Crystal	Symmetry	Case	experiment	Method	Result
As4S5	P21/m	-	-	TASK	calculated smallest direct gap 2.818 eV
ordered SbGaS$_{2.5}$Se$_{0.5}$	C2, monoclinic	-	-	rev-vdW-DF2	calculated smallest direct gap 1.453 eV
wurtzite BP	P63mc	-	BP (F-43m): smallest direct gap 4.25 eV (film, photo- and electroreflectance)	rSCAN	calculated smallest direct gap 2.909 eV
rubidium hexafluoroplatinate(IV)	Fm$\bar{3}$m, cubic	-	-	DD-r2SCANH	calculated smallest direct gap 8.556 eV
BeCdGe$_{2}$As$_{4}$	I$\bar{4}$, tetragonal	-	-	DFT-PBEsol	calculated smallest direct gap 0.351 eV
MgGa2PbN4	I-42m	fixed MgGa2SnN4 cell	-	DFT-r2SCAN	calculated smallest direct gap 1.068 eV
KTaO3	Pm-3m	+2% uniaxial strain along [111]	unstrained KTaO3 (Pm-3m): smallest direct gap 4.35 eV (single crystal, spectroscopic ellipsometry)	DFT-HSE06	calculated smallest direct gap 4.063 eV; energy relative to the unstrained cell 4.196 meV/atom; uniaxial stress, positive in tension 5.545 GPa
ordered In$_{0.5}$Al$_{0.5}$P	P3m1, trigonal	at 4 gigapascals	In0.5Al0.5P (alloy, F-43m): smallest direct gap 2.61 eV (film, 6e+17 carriers per cm³, p-type cladding layer in laser structure, photoreflectance)	DFT-HSE06	calculated smallest direct gap 2.623 eV